Computed values

We ran PET-OMAD-S (machine-learned potential) on La4O9Sc2 (space group P3m1, #156) (remark: doubtful: it relaxed to a cell whose proportions differ from the given one's by over 8%) and found that its volume is 14.7 Å³/atom.
When ZrPt2Se3Te3 (space group P3m1) is calculated with HSE06+D3(BJ), the volume is 22.4 Å³/atom.
When 3R-silver aluminate (biaxial ε_∥ = +1.5%, (10-10) plane) is calculated with PET-MAD-S 1.6 (machine-learned potential), the volume is 11.3 Å³/atom. In the lab, unstrained AgAlO2 (P63/mmc) shows a volume of 11.09 Å³/atom (diffraction).
When Ag2BaSn3 (space group P6/mmm, #191) is calculated with r²SCAN, the volume is 27.0 Å³/atom.